DFT results

Q: What does PET-MAD-S 1.6 (machine-learned potential) give for alpha-beryllium sulfate (at 3 GPa)?
A: The mean lattice thermal conductivity at 300 K is 21.25 W/(m K), the lattice thermal conductivity across the c axis at 300 K is 21.29 W/(m K), the lattice thermal conductivity along the c axis at 300 K is 21.18 W/(m K) and the mean lattice thermal conductivity at 300 K with a single isotope of each element is 21.32 W/(m K).

Task: estimate the PET-OMAD-S+D3(BJ) (machine-learned potential) result for chalcopyrite CuBSe<sub>2</sub> in I-42d (under uniaxial strain of -4.5% in the [001] direction).
Answer: mean lattice thermal conductivity at 300 K 7.031 W/(m K), lattice thermal conductivity across the c axis at 300 K 7.007 W/(m K), lattice thermal conductivity along the c axis at 300 K 7.078 W/(m K) and mean lattice thermal conductivity at 300 K with a single isotope of each element 7.413 W/(m K)

Experimentally, BaO (Fm-3m) has a thermal conductivity of 3 W/(m K) (ceramic, 298 K) and a thermal conductivity of 3 W/(m K) (300 K, experimental value quoted from Landolt-Börnstein).
Q: What does PET-OMAD-S (machine-learned potential) give for hexagonal BaO (barium oxide) in P6<sub>3</sub>/mmc?
A: The mean lattice thermal conductivity at 300 K is 5.525 W/(m K), the lattice thermal conductivity across the c axis at 300 K is 5.175 W/(m K), the lattice thermal conductivity along the c axis at 300 K is 6.225 W/(m K) and the mean lattice thermal conductivity at 300 K with a single isotope of each element is 5.539 W/(m K).

Task: estimate the PBEsol result for rhombohedral In<sub>4</sub>GaAs<sub>2</sub>P<sub>3</sub> in R3m (remark: doubtful).
Answer: mean lattice thermal conductivity at 300 K 15.40 W/(m K), lattice thermal conductivity along the c axis at 300 K 11.42 W/(m K) and mean lattice thermal conductivity at 300 K with a single isotope of each element 15.47 W/(m K)

Experimentally, AlP (F-43m) has a thermal conductivity of 0.9 W/(cm K) (300 K).
Q: What does r2SCAN give for zinc-blende AlP in F-43m?
A: The mean lattice thermal conductivity at 300 K is 109.2 W/(m K) and the mean lattice thermal conductivity at 300 K with a single isotope of each element is 109.2 W/(m K).

Task: estimate the PET-OMat-S+D3(BJ) (machine-learned potential) result for chalcopyrite CdSiAs2 in I-42d.
Answer: mean lattice thermal conductivity at 300 K 5.762 W/(m K), lattice thermal conductivity across the c axis at 300 K 6.036 W/(m K), lattice thermal conductivity along the c axis at 300 K 5.214 W/(m K) and mean lattice thermal conductivity at 300 K with a single isotope of each element 5.844 W/(m K)

As measured, unstrained AlN (P63mc) has a thermal conductivity of 170 W/(m K) (packaging ceramic), a thermal conductivity of 285 W/(m K) (295 K) and a thermal conductivity of 180 W/(m K) (ceramic, sintered).
Q: What does PET-OMat-S (machine-learned potential) give for 3C-aluminum nitride (under uniaxial strain of -1.5% in the [111] direction)?
A: The mean lattice thermal conductivity at 300 K is 288.3 W/(m K), the lattice thermal conductivity across the c axis at 300 K is 283.1 W/(m K), the lattice thermal conductivity along the c axis at 300 K is 298.7 W/(m K) and the mean lattice thermal conductivity at 300 K with a single isotope of each element is 288.8 W/(m K).

When unstrained Si (Ia-3) is measured, the thermal conductivity is 20 W/(m K) (polycrystal, 300 K, measured total).
Q: What does PET-MAD-S 1.6 (machine-learned potential) give for silicon-III (under uniaxial strain of +1.2% in the [111] direction) (remark: metallic, and in good metals electrons carry most of the heat; the lattice part leaves out scattering by electrons, so may be too high)?
A: The mean lattice thermal conductivity at 300 K is 36.73 W/(m K), the lattice thermal conductivity across the c axis at 300 K is 36.05 W/(m K), the lattice thermal conductivity along the c axis at 300 K is 38.07 W/(m K) and the mean lattice thermal conductivity at 300 K with a single isotope of each element is 37.96 W/(m K).

Q: What does PET-OMAD-S+D3(BJ) (machine-learned potential) give for tetragonal ordered GaAs<sub>0.5</sub>Sb<sub>0.5</sub> in P-4m2 (biaxially strained by +1.5% in the (001) plane)?
A: The mean lattice thermal conductivity at 300 K is 16.05 W/(m K), the lattice thermal conductivity across the c axis at 300 K is 17.06 W/(m K), the lattice thermal conductivity along the c axis at 300 K is 14.03 W/(m K) and the mean lattice thermal conductivity at 300 K with a single isotope of each element is 16.30 W/(m K).

Q: What does PET-OMat-S (machine-learned potential) give for tetragonal ordered Ge<sub>0.125</sub>Si<sub>0.875</sub> in P-4m2?
A: The mean lattice thermal conductivity at 300 K is 59.54 W/(m K), the lattice thermal conductivity across the c axis at 300 K is 68.84 W/(m K), the lattice thermal conductivity along the c axis at 300 K is 40.96 W/(m K) and the mean lattice thermal conductivity at 300 K with a single isotope of each element is 65.39 W/(m K).

Q: What does PET-MAD-S 1.6 (machine-learned potential) give for cubic Mg<sub>2</sub>HfO<sub>4</sub> in Fd-3m (at 4 GPa)?
A: The mean lattice thermal conductivity at 300 K is 19.37 W/(m K) and the mean lattice thermal conductivity at 300 K with a single isotope of each element is 19.71 W/(m K).

Task: estimate the r2SCAN result for orthorhombic Ag<sub>2</sub>SnSe<sub>2</sub>Te in Cmc2<sub>1</sub> (remark: doubtful).
Answer: mean lattice thermal conductivity at 300 K 0.468 W/(m K) and mean lattice thermal conductivity at 300 K with a single isotope of each element 0.469 W/(m K)